First-principles data

With SCAN, we obtain for monoclinic Na2CuF4 (P21/c) (+3% uniaxial strain along [010], other dimensions held) a magnetic moment of 0.14 μB per atom.

Calculations on vacancy-ordered double perovskite dicesium tin hexaiodide (+1% biaxial strain in the (110) plane) with HSE06@PBE yield a calculated E_g^dir of 0.979 eV.

With WC, we obtain for CsCl-type VRu (-1% biaxial strain in the (001) plane) a DOS near E_F (about ±0.2 eV) of 1.486 states/eV per atom and an average electron speed at the Fermi level of 3.223 10⁵ m/s.

Calculations on rhombohedral NbBGe2 (R3m) with LDA yield a DOS near E_F (about ±0.2 eV) of 0.339 states/eV per atom and an average electron speed at the Fermi level of 6.428 10⁵ m/s.

Calculations on antiperovskite Cr3GaN (+1% biaxial strain in the (001) plane) with PBEsol yield a cell volume per atom of 10.9 Å^3/atom.

With PBEsol, we obtain for a 2D sheet of ordered Ge2PBr0.5Cl0.5 (+1.5% uniaxial strain in its plane, at right angles to a shortest lattice vector) (remark: doubtful) an electron affinity (EA) of 4.24 eV.

With PBEsol, we obtain for orthorhombic hafnium germanate (HfGeO4) (Cmmm) (+5.4% shear strain between [001] and [100]) an elastic strain energy of 16.38 meV atom⁻¹ and a shear stress σ_s of 8.768 GPa.

Calculations on monoclinic Co3Cu2 (C2/m) (+0.8% biaxial strain in the (100) plane) with PBEsol yield a calculated bandgap of 0.00 eV.

With GLLB-SC, we obtain for trigonal ordered W0.5Mo0.5S1.5Se0.5 (P3m1) (+0.8% biaxial strain in the (0001) plane) a calculated bandgap of 0.41 eV.

Calculations on K2TiAs2 (Ibam) with PBE yield an E_form of -0.66 eV/atom.

Calculations on rhombohedral InBP2 (R3m) with PBE yield a ρ_calc of 4.204 g cm⁻³, an average nearest-neighbor distance of 2.136 Å, a lattice constant a of 3.683 Å, a c-axis length of 18.93 Å and an average In-site bond length (4 nearest neighbors) of 2.475 Å.

In experiments on Bi2Te1.5S1.5 (alloy, R-3m), the band gap is 0.2 eV (ARPES at 10-80 K). Calculations on Bi4S3Te3 (R3m) with HSE06 yield a calculated E_g^dir of 0.541 eV.

Calculations on orthorhombic TiSi3O8 (Immm) with PBEsol yield a calculated bandgap of 1.67 eV.

With PET-OMAD-S (machine-learned potential), we obtain for monoclinic YSc2Al3N6 (C2/m) (-1% biaxial strain in the (001) plane) a cell volume per atom of 10.3 Å^3/atom.

In the lab, BaCo2As2 (I4/mmm) shows a = 3.952, c = 12.646 Å (single crystal, 295 K, single-crystal X-ray diffraction). Calculations on tetragonal BaCo2As2 (I4/mmm) with PBEsol yield a lattice constant a of 3.821 Å, a c-axis length of 12.77 Å, a ρ_calc of 7.214 g cm⁻³, an average nearest-neighbor distance of 2.500 Å, a shortest center-to-vertex distance in the Co coordination polyhedron of 2.297 Å and a maximum first-shell Co–neighbour separation r_max of 2.297 Å.

When AlN (F-43m) is measured, the smallest direct gap is 5.93 eV (film, spectroscopic ellipsometry). With GW (G0W0@PBE), we obtain for zinc-blende aluminium nitride (+1.6% biaxial strain in the (001) plane, other dimensions held) a calculated E_g^dir of 5.213 eV.